Simulation summary

Crystal & Space group & System & measured & Method & Remark & Result \\
\hline
CoNi4Al5 & P3m1 & biaxially strained by -3.6% in the (0001) plane, cell otherwise fixed & - & DFT-PBEsol & - & mean nearest-neighbour distance 2.393 Å; shortest Al–neighbor distance in the first coordination shell 2.378 Å; longest Al–X distance (X = first-shell neighbor) 2.751 Å \\
Tl2CdGeO4 & I-4 & at the lattice parameters of K2CdGeO4 & - & DD-RSH-CAM & - & calculated lowest direct band-gap energy E_dir 3.367 eV \\
ZrTa3C4 & C2/m & +1.6% [100] uniaxial strain & - & PET-OMAD-S (machine-learned potential) & - & strain energy E_s 2.773 meV per atom; uniaxial stress (tension positive) 4.981 GPa \\
Sc2MnRh3 & P-3m1 & - & - & PBEsol+DMFT & - & largest local d moment surviving at long times in the paramagnet 4.009 μB; highest instantaneous on-site magnetic moment of the d electrons 4.103 μB \\
RbCuF6 & R-3m & - & - & DFT-PBEsol & - & compression modulus 17 GPa \\
Cu2HfZr2S8 & C2/m & - & - & DFT-PBEsol & - & Cu-site bond length averaged over the 5 nearest neighbours 2.358 Å \\
C11H17NO3 & P1 & +1.5% [001] uniaxial strain & - & rVV10 & - & strain energy E_s 0.014 meV per atom; uniaxial stress (tension positive) 0.208 GPa \\
Ba4Zn2Al & R-3m & - & - & DFT (r2SCAN) & - & average DOS within approximately ±0.2 eV of the Fermi level 0.857 states/eV per atom \\
AuPdCo6In4 & P3m1 & - & - & MACE-MPA-0 (machine-learned potential) & - & ΔH_f 0.2 eV/atom \\
Ti4Al2CN & P-31m & - & - & DFT-PBEsol & - & average DOS within approximately ±0.4 eV of the Fermi level 0.419 states/eV per atom \\
Sr4In2Zn6Sn3Ge5 & Fmm2 & +1.5% biaxial strain in the (001) plane & - & hybrid DFT (HSE06) & - & average DOS within approximately ±0.4 eV of the Fermi level 0.177 states/eV per atom; strain energy E_s 3.749 meV per atom; ⟨σ_∥⟩ (tension positive) 1.619 GPa \\
rock salt InP & Fm-3m & +2.4% [110] uniaxial strain & unstrained InP (F-43m): volume 25.41 Å³/atom (diffraction) & GAM & - & atomic volume 22 Å3/atom \\
Zr4N3 & Cmmm & - & - & DFT-PBEsol & - & average DOS within approximately ±0.2 eV of the Fermi level 0.395 states/eV per atom \\
Sr8SnPbO12 & R-3 & +2% [11-20] uniaxial strain & - & SCAN+rVV10 & - & median of the energy distribution of optical transitions 8.497 eV \\
CuTa2O6 & P42/mnm & - & CuTa2O6 (phase not stated): band gap 2.4 eV (approximate) & DFT (r2SCAN) & - & calculated E_g 0.3 eV \\
La4Co3Zn & Pmm2 & at the lattice parameters of La4Pt3Zn & - & DFT-PBEsol & - & mean nearest-neighbour distance 2.612 Å; Co-site bond length averaged over the 9 nearest neighbours 2.935 Å \\
Hg5CdS3Se3 & P3m1 & - & - & PET-OMat-S (machine-learned potential) & - & compression modulus 45 GPa \\
SmCoSi & P4/nmm & at 3 gigapascals & - & PBEsol+DMFT & - & largest local d moment surviving at long times in the paramagnet 0.189 μB; highest instantaneous on-site magnetic moment of the d electrons 1.385 μB; m*/m_band 1.205 \\
Pt5Cu & P-62m & applied [0001]–[1-100] shear of +3.6% & - & r2SCAN+SOC & - & average DOS within approximately ±0.2 eV of the Fermi level 1.468 states/eV per atom \\
MgLi2SiS2Se2 & C2 & - & - & DFT (LDA) & - & calculated E_g 2.8 eV \\
Co3Ni & I4/mmm & at 2 gigapascals & - & DFT-PBEsol & - & net magnetization 1.4 μ_B/atom \\
MnFe2PtPd2 & C2/m & - & - & PBEsol+DMFT & - & largest local d moment surviving at long times in the paramagnet 3.883 μB; highest instantaneous on-site magnetic moment of the d electrons 3.989 μB \\
Sr4Rh3P & Pmm2 & - & - & DFT (r2SCAN) & - & theoretical density 5.312 g/cm3; mean nearest-neighbour distance 2.693 Å; lattice parameter a 4.489 Å; b lattice parameter 4.694 Å; cell parameter along the c axis 10.24 Å; mean first-shell distance at the Rh site 2.868 Å \\
HfSnPt2Se8 & P2/m & biaxially strained by +1.5% in the (001) plane, cell otherwise fixed & - & rev-vdW-DF2 & - & strain energy E_s 4.509 meV per atom; ⟨σ_∥⟩ (tension positive) 2.074 GPa \\
ordered Cs0.25Rb0.75GdO2 & R-3m & - & - & DFT-PBEsol & - & compression modulus 83 GPa \\
CsIF2 & P63/mmc & - & - & DFT-PBEsol & without LO-TO splitting & highest Γ-point phonon frequency 463 1/cm \\
TiAlN2 & Cm & - & - & hybrid DFT (HSE06) & doubtful: it includes the strain energy of another functional's geometry & relative energy vs. P3m1 ordering -80.49 meV per atom \\
Co6NiTa2V2 & P3m1 & biaxially strained by -4.5% in the (0001) plane, cell otherwise fixed & - & hybrid DFT (HSE06) & - & calculated E_g 0.0 eV \\
Cd4HgZnTe6 & P3m1 & - & - & SG4 & without LO-TO splitting & highest Γ-point phonon frequency 182 1/cm \\
WSn3Se8 & P2/m & - & - & v2-sregTM & - & average DOS within approximately ±0.4 eV of the Fermi level 0.269 states/eV per atom \\
Zr2MnIn & P4/mmm & at 7.5 gigapascals & - & AM05 & - & average DOS within approximately ±0.2 eV of the Fermi level 0.930 states/eV per atom; Fermi velocity averaged over the Fermi surface 3.647 10⁵ m/s; spin polarization ratio near the Fermi energy -3.57 %; maximum local spin moment 2.922 μB \\
Al2B4SbPAs4 & Cm & - & - & HLE16 & - & direction-averaged hole mass m_h (harmonic mean) 0.282 mₑ \\